Calculated properties

[HSE06+D3(BJ)] Sn₃Ti₂S₇Se₃ in P3m1: computed lowest direct band-gap energy E_dir = 0.889 eV
[LDA] body-centered cubic Rh: total magnetic moment per atom = 0.00 μB per atom
[r2SCAN] In2AlPSb2 in I-4m2: D_calc = 4.908 g/cm^3, average nearest-neighbor distance ⟨dNN⟩ = 2.638 Å, a = 4.388 Å, cell parameter along the c axis = 18.67 Å, mean distance d_avg of the 4 nearest atoms from the Al site = 2.670 Å
[r2SCAN+SOC] La₃Cs₃S₃Te₂Se in Cm: atomic volume = 36.9 Å³ per atom
[rev-vdW-DF2] ordered PbSnSe₀.₅Te₁.₅ in R3m, under biaxial strain of -0.5% in the (0001) plane: atomic volume = 31.9 Å³ per atom
[GW (G0W0@HSE06)] WMgS₄ in C2/c: computed E_gap = 1.70 eV
[r2SCAN] Ge₇STe₆ in R3̄m: ΔHf = 0.00 eV/atom
[rVV10] ordered ScAsS₀.₅Te₂.₅ in R3m (remark: without LO-TO splitting): highest phonon wavenumber at q = 0 (without LO–TO splitting) = 265 cm^-1
[HISS+SOC] Al₂GaLa₂Ge in P6̄m2, under biaxial strain of +1% in the (0001) plane: density of states N(E) averaged over approximately EF ± 0.2 eV = 0.349 states/eV per atom, strain energy per atom = 2.973 meV per atom, average in-plane stress (σxx + σyy)/2 (tensile > 0) = 1.920 GPa
[r2SCAN+SOC] La2Cu3Ge in Pmm2: ΔHf = -0.42 eV/atom
[r2SCAN+D3(BJ)] SiP in P3̄m1: a = 3.520 Å, cell parameter along the c axis = 7.610 Å, D_calc = 2.402 g/cm^3, average nearest-neighbor distance ⟨dNN⟩ = 2.256 Å, shortest bond length from P to its first coordination sphere = 2.256 Å, longest center-to-vertex distance in the P coordination polyhedron = 2.256 Å; vs observed: SiP (Cmc21): density 2.4 g/cm³ (powder)
[HSE06] ordered Ca₂Mg₀.₅Cd₀.₅Pd₂ in C2/m: ΔHf = -0.74 eV/atom
[r2SCAN] AgBSe₂ in Cc, under 2 GPa pressure: a = 4.263 Å, unit-cell parameter b = 14.94 Å, cell parameter along the c axis = 5.917 Å, D_calc = 5.424 g/cm^3, average nearest-neighbor distance ⟨dNN⟩ = 2.098 Å, shortest bond length from Ag to its first coordination sphere = 2.619 Å
[EAM (force field)] Ni₂ZrMg in Fm3̄m: atomic volume = 16.0 Å³ per atom
[r2SCAN-L] ZrGe₂ in P6₂22: atomic volume = 18.3 Å³ per atom; vs observed: ZrGe2 (Cmcm): volume 17.78 Å³/atom (diffraction)
[HSE06] ordered CoPSe₀.₂₅S₀.₇₅ in R3, under biaxial strain of -1.2% in the (101̄0) plane: computed E_gap = 1.90 eV
[HSE06+D3] AsOCl in P4/nmm: computed E_gap = 2.67 eV
[PET-OMat-S (machine-learned potential)] PdCo₂Mn in P4mm: G_VRH = 57.75 GPa, aggregate Young's modulus Y (VRH) = 154.3 GPa, elastic modulus C11 = 239.3 GPa, elastic modulus C12 = 66.38 GPa, elastic modulus C13 = 155.6 GPa, elastic modulus C33 = 211.3 GPa
[r2SCAN] CuPt₃ in I4/mmm: phonon contribution to the basal-plane electrical resistivity at 300 K = 21.35 micro-ohm cm, 300 K lattice-scattering resistivity along c = 32.90 micro-ohm cm, e-ph coupling constant = 0.574, electron mean free path at 300 K = 5.015 nm
[HSE06] Ca₂BaBr₆ in P3̄1m: ΔHf = -2.34 eV/atom
[LDA] SnCoMnTi in F4̄3m: ΔHf = -0.33 eV/atom
[r2SCAN] SrCu3 in R-3m: density of states N(E) averaged over approximately EF ± 0.2 eV = 0.367 states/eV per atom, average electron speed at the Fermi level = 6.870 10⁵ m/s, intraband plasma frequency ωp (isotropic average) = 5.213 eV, ħω_p,ab = 6.103 eV, intraband plasma frequency ωp (E ∥ c) = 2.656 eV, direction-averaged ρλ = 15.20 10⁻¹⁶ Ω m²
[r2SCAN+D3(BJ)] Cu₂MgGeTe₄ in I4̄2m: computed lowest direct band-gap energy E_dir = 0.386 eV
[PBEsol+DMFT] Ni₂Co₂Ru in R3̄m, under biaxial strain of -0.8% in the (0001) plane: largest paramagnetic-state d-shell local moment at long times = 0.908 μB, max. d-shell μ_inst = 1.663 μB, ratio of the quasiparticle effective mass to the band mass = 2.207